At the DFT-HSE06 level, trigonal MgS3Sr2 (space group P-3m1, trigonal) shows a lattice constant a of 4.072 Å, a lattice constant c of 9.985 Å, a density of 3.425 g/cm³ and a mean distance to the nearest neighbour of 2.845 Å.
At the DFT-PBEsol level, Ca4PbTeSe4 (space group I4/m) shows a formation energy of -1.66 eV/atom.
At the HSE06+D3 level, tetragonal BiGaO2S (space group P4mm, tetragonal) shows a lattice constant a of 3.763 Å, a lattice constant c of 5.615 Å, a density of 7.158 g/cm³ and a mean distance to the nearest neighbour of 2.112 Å.
According to DFT-r2SCAN, beta-tin (space group I41/amd, tetragonal) (uniaxial strain ε = +0.5% along [100]) has a volume of 27.6 Å³/atom. Measurements on unstrained Sn (I41/amd) find a volume of 27.05 Å³/atom (diffraction).
At the DFT-PBEsol level, monoclinic BeMg3S2SeTe (space group Cm, monoclinic) (+1.6% [010] uniaxial strain, lateral dimensions fixed) shows a calculated smallest direct gap of 2.481 eV.
At the DFT (LDA) level, hexagonal HfTi2 (space group P-62m, hexagonal) (remark: doubtful: it includes the strain energy of another functional's geometry) shows a formation energy of 0.06 eV/atom.
At the LAK level, orthorhombic Li2Se3Sn (space group Imm2, orthorhombic) (remark: doubtful) shows an electron effective mass of 0.30 m_e.
According to HISS, tetragonal FeTe4Zn3 (space group P-42m, tetragonal) has a magnetic moment of 0.00 μB/atom.
At the DFT-HSE06 level, orthorhombic Al4MoPt2Ti (space group Pmmm, orthorhombic) shows a volume of 14.9 Å³/atom.
According to PBEsol+SOC, monoclinic Cu5Ni (space group C2/m, monoclinic) has a density of states within about 0.4 eV of the Fermi level of 0.455 states/eV per atom.
At the DFT-r2SCAN level, InGa3P2Sb2 (space group Pm) shows a lattice constant a of 6.808 Å, a lattice constant b of 4.134 Å, a lattice constant c of 7.287 Å, a density of 5.097 g/cm³, a mean distance to the nearest neighbour of 2.480 Å and a β of the conventional cell of 90.34 °.
At the DFT-PBEsol level, tetragonal Ge2TaTi2V (space group P-4m2, tetragonal) (in the unit cell of Ti2ZrVGe2) shows a density of states within about 0.2 eV of the Fermi level of 0.577 states/eV per atom.